## Hg2S2HCl (No. 11)
HSE06+D3 results
computed least direct gap: 1.66 eV
computed band gap with spin-orbit coupling: 1.66 eV
density: 6.11 g/cm³
energy above competing phases: 61 meV/atom

## Ti2Sc2LiN5 (No. 2)
HSE06 results
computed least direct gap: 2.43 eV
density: 4.28 g/cm³
energy above competing phases: 24 meV/atom

## HgScInSnS6 (P2/c)
HSE06 results
computed least direct gap: 2.16 eV

## Mg3Ga2Te4O18 (P321)
r²SCANh results
computed least direct gap: 3.10 eV
computed band gap with spin-orbit coupling: 3.05 eV
density: 5.75 g/cm³
energy above competing phases: 41 meV/atom

## rhombohedral LaOF
HSE06 results
computed least direct gap: 5.86 eV
density: 6.06 g/cm³
energy above competing phases: -58 meV/atom
experiment: LaOF (CaF2 type, Fm-3m): density 6 g/cm³ (X-ray density from lattice constants, X-ray diffraction)

## W2Cs6O9 (No. 87)
HSE06 results
computed least direct gap: 3.26 eV

## BiNaS2 (No. 15)
r²SCANh results
computed least direct gap: 1.66 eV
density: 5.07 g/cm³
energy above competing phases: 13 meV/atom
experiment: BiNaS2 (alloy, Fm-3m): band gap 1.4 eV (nanostructure, optical absorption)

## Rb2BaW2O8 (R-3m)
r2SCAN results
computed least direct gap: 5.55 eV

## Zn2Mn3O8 (P4332)
HSE06 results
computed least direct gap: 3.61 eV
density: 5.14 g/cm³
energy above competing phases: 9 meV/atom
experiment: Zn2Mn3O8 (ordered spinel): density 5.06 g/cm³ (X-ray density)

## ordered Hf0.5Zr0.5O2 (No. 4)
HSE06 results
computed least direct gap: 5.85 eV
computed band gap with spin-orbit coupling: 5.68 eV

## ZrBaN2 (No. 129)
HSEsol results
computed least direct gap: 1.99 eV
computed band gap with spin-orbit coupling: 1.92 eV
density: 6.02 g/cm³
energy above competing phases: -132 meV/atom
experiment: smallest direct gap 1.99 eV (298 K, diffuse reflectance), band gap 1.97 eV (polycrystal, optical absorption edge)

## Fr3SbTe3 (No. 160)
HSE06 results
computed least direct gap: 1.93 eV
computed band gap with spin-orbit coupling: 1.66 eV

## SnCaF6 (No. 148)
HSE06 results
computed least direct gap: 7.90 eV

## NaPaO3 (Pnma)
HSE06 results
computed least direct gap: 5.08 eV
computed band gap with spin-orbit coupling: 4.47 eV

## CdCa3O4 (No. 221)
HSE06 results
computed least direct gap: 3.46 eV
computed band gap with spin-orbit coupling: 2.61 eV
density: 4.54 g/cm³
energy above competing phases: 1 meV/atom

## luzonite-type In0.25Ga0.75P
r²SCANh results
computed least direct gap: 2.14 eV
computed band gap with spin-orbit coupling: 2.10 eV
density: 4.34 g/cm³
energy above competing phases: 26 meV/atom